At the r2SCAN level, Ru-99 Mossbauer data on FeRuRh3 in P21/m, #11 shows a Ru Mössbauer isomer shift with respect to ruthenium metal of -0.02 mm/s, an eQV_zz(Ru) of 0.05 mm/s, a Ru-site V_zz of 0.63 ×10²¹ V/m² and an asymmetry parameter of the electric field gradient at Ru of 0.41.
At the r²SCAN+U+rVV10 level, AgMn5Cl12 in C2/m shows an average Bader volume per Ag atom of 16.4 Å3, an average Bader volume per Mn atom of 11.2 Å3 and an average Bader volume per Cl atom of 28.3 Å3.
According to HSE06, Na3CrH7 in Cm, #8 has a calculated energy gap of 4.5 eV.
According to r2SCAN, MgTaVO6 in P42nm, #102 has an effective mass of electrons of 2.50 m_0.
According to r2SCAN, Y7Ge3N2 in Cmmm, #65 has a reflectance dip wavelength of 580 nm and a R_min at the reflectivity dip of 38 %.
At the r2SCAN level, Rh2HfGe in Cmcm, #63 shows a Rh 4d electron count per atom (filled states) of 8.3, an E_F-referenced center of mass of the occupied Rh 4d partial DOS of -2.88 eV, a Hf 5d electron count per atom (filled states) of 2.8, an E_F-referenced center of mass of the occupied Hf 5d partial DOS of -2.95 eV, a Ge 4s electron count per atom (filled states) of 1.4 and an E_F-referenced center of mass of the occupied Ge 4s partial DOS of -9.67 eV.
At the r2SCAN level, PaHg in P-6m2, #187 shows a real permittivity ε′ at 633 nm of -9.2 and an absorptive part ε_2 of the complex permittivity for 633 nm light of 22.
According to r2SCAN, Sc5Ta in Amm2, #38 has a logarithmic volume derivative of the magnetic moment of 0.18 and a B of 70.6 GPa.
At the r2SCAN level, Mg2NbB6 in P6/mmm, #191 shows an average Bader volume per Mg atom of 4.7 Å3, an average Bader volume per Nb atom of 12.5 Å3 and an average Bader volume per B atom of 10.3 Å3.
According to r2SCAN, Cu2MnGe in P4/mmm, #123 has a real permittivity ε′ at 633 nm of -3.8 and an absorptive part ε_2 of the complex permittivity for 633 nm light of 23.
At the r2SCAN level, Mg5GaSn4 in P4/mmm shows a Ga-site V_zz of -2.75 ×10²¹ V/m², an asymmetry parameter of the electric field gradient at Ga of 0.00, an abs(C_Q) for Ga of 11.4 MHz and a highest NQR transition frequency for Ga of 5.70 MHz.
At the r²SCAN+rVV10 level, ordered Rb0.5K0.5GaCl4 in R-3, #148 shows an effective mass of electrons of 0.60 m_0.
At the r²SCAN + SOC level, C11H12BrClN2O2 in P-1 shows a spin splitting ΔE_VB of 0.00 meV, a coefficient α of the SOC-induced valence-band spin splitting of 0.00 eV Å, a spin-splitting energy ΔE (CB) of 0.00 meV and a coefficient α of the linear-in-k spin splitting in the conduction band of 0.00 eV Å.
According to r2SCAN, V5CrFe2 in I4/mmm has an imaginary part of the interband dielectric function at 3 eV of 25 and an imaginary part of the interband dielectric function at 5 eV of 9.5.
According to r2SCAN, AsSO5 in P-1, #2 has an elastic tensor component C44 of 49.1 GPa, an elastic tensor component C55 of 45.1 GPa, an elastic tensor component C66 of 15.6 GPa, an elastic tensor component C14 of 10.9 GPa, an elastic tensor component C15 of -3.7 GPa and an elastic tensor component C16 of 8.0 GPa.
At the r2SCAN level, VIrSn in F-43m shows a conduction-band density-of-states effective mass of 1.1 m_0, a CB effective density of states at room temperature of 2.9e+19 per cm³, an E_CB2 − E_CB1 of 0.81 eV, a hole eff. mass of 1.0 m_0, a hole DOS effective mass of 4.3 m_0 and a N_v at room temperature of 2.3e+20 per cm³.
At the r2SCAN level, Mg5AgAu3 in P63/mcm, #193 shows a reflectance at a wavelength of 450 nm of 76 %, a reflectance at a wavelength of 550 nm of 82 %, a reflectance at a wavelength of 633 nm of 86 % and a reflectance at a wavelength of 650 nm of 86 %.
According to r2SCAN, Nb6RuPd in I4/mmm, #139 has an imaginary part of the interband dielectric function at 0.5 eV of 94, an imaginary part of the interband dielectric function at 0.75 eV of 95, an imaginary part of the interband dielectric function at 1 eV of 70, an imaginary part of the interband dielectric function at 1.25 eV of 61, an imaginary part of the interband dielectric function at 1.5 eV of 51 and an imaginary part of the interband dielectric function at 2 eV of 32.
At the r2SCAN level, Co2PdGa3 in P4/mmm, #123 shows an elastic tensor component C11 of 231 GPa, an elastic tensor component C12 of 146 GPa, an elastic tensor component C13 of 143 GPa, an elastic tensor component C33 of 237 GPa, an elastic tensor component C44 of 87.8 GPa and an elastic tensor component C66 of 95.8 GPa.
According to r2SCAN, VCr2Si in P42/mmc, #131 has a plasma frequency ω_p of 3.95 eV, a Fermi-surface rms average of v_F of 3.36 ×10⁵ m/s, a λ × ρ_0 of 11.0 ×10⁻¹⁶ Ω m², an ω_p,min of 3.51 eV, a maximum plasma frequency of 4.15 eV and a product of resistivity and electron mean free path along the most favourable axis of 10.2 ×10⁻¹⁶ Ω m².
According to r²SCAN+U, Ca3AcTi4O12 in Pm, #6 has a N_3d(E_F) of Ca in states/(eV·Ca atom) of 0.013, a N_6d(E_F) of Ac in states/(eV·Ac atom) of 0.019, a N_5f(E_F) of Ac in states/(eV·Ac atom) of 0.018, a N_3d(E_F) of Ti in states/(eV·Ti atom) of 0.67 and a N_2p(E_F) of O in states/(eV·O atom) of 0.020.
According to r²SCAN+rVV10 shifted to the HSE06 gap, C13H12F3IN2 in P-1, #2 has an E_onset (direct absorption, α = 1/μm) of 4.43 eV, a calculated absorption onset energy minus bandgap of 0.05 eV, an E_onset (direct absorption, α = 10/μm) of 4.53 eV, a direct optical absorption coefficient α at λ = 589 nm of 0.00 per μm and a theoretical maximum power conversion efficiency of a 0.5 μm thick solar cell from direct absorption of 0.0 %.
According to r²SCAN+U, TlUF5 in P21/c, #14 has a V/N of 16 Å^3/atom. Experimentally, TlUF5 (P21/c) has a volume of 16.48 Å³/atom (diffraction).
According to r²SCAN+rVV10, ordered Mg0.5Hg0.5Se in P21/m, #11 has a ΔE_hull of 52 meV per atom, a cohesion energy of 2.80 eV atom⁻¹, a ρ of 6.56 g/cm^3 and an energy of formation including the spin-orbit interaction of -0.817 eV atom⁻¹.